{"formula": "CrNiPt2Cd2 intermetallic", "sg": "R3m", "xc": "DFT-PBE", "remark": "not the ground state", "net spin moment [μ_B/atom]": 0.71}
{"formula": "ReNbTe4 (rhenium niobium telluride)", "sg": "P3m1", "xc": "r2SCAN+rVV10", "net spin moment [μ_B/atom]": 0.22}
{"formula": "Cs2MnS2 (cesium manganese sulfide)", "sg": "Ibam", "case": "+2% axial strain along [001] at fixed cross-section", "xc": "DFT-PBE", "net spin moment [μ_B/atom]": 1.00}
{"formula": "ReSeTe", "sg": "P-3m1", "xc": "rVV10", "net spin moment [μ_B/atom]": 0.23}
{"formula": "alpha-MnAs", "sg": "P63/mmc", "xc": "LAK", "net spin moment [μ_B/atom]": 1.76, "experiment": "saturation moment per atom = 1.8 μB (polycrystal, 2 K, SQUID magnetometry)"}
{"formula": "Ni3Pd intermetallic", "sg": "P6_3/mmc", "xc": "DFT-PBE", "net spin moment [μ_B/atom]": 0.59, "experiment": "Ni0.75Pd0.25 (alloy, Fm-3m): saturation moment per atom = 0.59 μB"}
{"formula": "K2CaCo2F8 (potassium calcium cobalt fluoride)", "sg": "R-3m", "xc": "PBE+U", "net spin moment [μ_B/atom]": 0.46}
{"formula": "Rb2LiMnF6", "sg": "Fm-3m", "case": "on the lattice of K2LiMnF6", "xc": "DFT-PBEsol", "net spin moment [μ_B/atom]": 0.40}
{"formula": "Fe2Ni3", "sg": "P-3m1", "case": "-3% biaxial strain in the (0001) plane", "xc": "DFT-PBE", "remark": "doubtful: the run may have ended in a false, metastable or unconverged electronic or spin state", "net spin moment [μ_B/atom]": 1.00, "experiment": "unstrained Fe0.4Ni0.6 (alloy, Fm-3m): saturation moment per atom = 1.45 μB"}
{"formula": "RuIr4Co3 intermetallic", "sg": "P2", "xc": "DFT-PBEsol", "remark": "doubtful", "net spin moment [μ_B/atom]": 0.41}
{"formula": "Ti2NbCo2Al3", "sg": "Pmm2", "case": "-3.6% uniaxial strain along [100], other dimensions held", "xc": "DFT-PBE", "net spin moment [μ_B/atom]": 0.12}
{"formula": "Ru2FeSn intermetallic", "sg": "Fm-3m", "xc": "LAK", "net spin moment [μ_B/atom]": 1.12, "experiment": "saturation moment per atom = 0.825 μB (Heusler, 77 K, in a field of 7 kOe)"}
{"formula": "WMo2VS8", "sg": "P3m1", "case": "+1% uniaxial strain along [11-20]", "xc": "PBE+D3(BJ)", "net spin moment [μ_B/atom]": 0.07}
{"formula": "spinel CoRh2O4", "case": "+2% equibiaxial strain in (001)", "xc": "DFT-PBEsol", "net spin moment [μ_B/atom]": 0.00}
{"formula": "MgMnBO4", "sg": "Ccc2", "xc": "DFT-r2SCAN", "net spin moment [μ_B/atom]": 0.00}
{"formula": "Cr3Mn3Zn2C2", "sg": "P-4m2", "xc": "DFT-PBE", "net spin moment [μ_B/atom]": 1.09}
{"formula": "RbScCuN2 (rubidium scandium copper nitride)", "sg": "P-4m2", "case": "[100]–[001] shear strain: +1.8%", "xc": "DFT-PBE", "net spin moment [μ_B/atom]": 0.13}
{"formula": "Ni", "xc": "DFT-PBE", "net spin moment [μ_B/atom]": 0.64, "experiment": "saturation moment per atom = 0.604 μB (fcc, 0 K)"}
{"formula": "hexagonal GdCl3", "case": "+2% axial strain along [0001] at fixed cross-section", "xc": "DFT (LDA)", "net spin moment [μ_B/atom]": 1.75, "experiment": "unstrained GdCl3 (P63/m): saturation moment per atom = 1.75 μB"}
{"formula": "Co2OS", "sg": "P-4m2", "case": "FM spin arrangement", "xc": "PW91", "net spin moment [μ_B/atom]": 0.47}
{"formula": "K3CoZn2F9 (potassium cobalt zinc fluoride)", "sg": "C2/m", "xc": "DFT-r2SCAN", "net spin moment [μ_B/atom]": 0.20}
{"formula": "B2 VFe", "xc": "DFT-PBEsol", "net spin moment [μ_B/atom]": 0.37, "experiment": "saturation moment per atom = 0.41 μB (saturation magnetisation)"}
{"formula": "W2TiVO8 (tungsten titanium vanadium oxide)", "sg": "Immm", "case": "-2.4% equibiaxial strain in (001)", "xc": "DFT-HSE06", "remark": "not the ground state", "net spin moment [μ_B/atom]": 0.25}
{"formula": "MnRuO3 (manganese ruthenium oxide)", "sg": "R3c", "case": "under biaxial strain of +2% in the (0001) plane, other dimensions fixed", "xc": "RPBE", "remark": "doubtful", "net spin moment [μ_B/atom]": 0.60}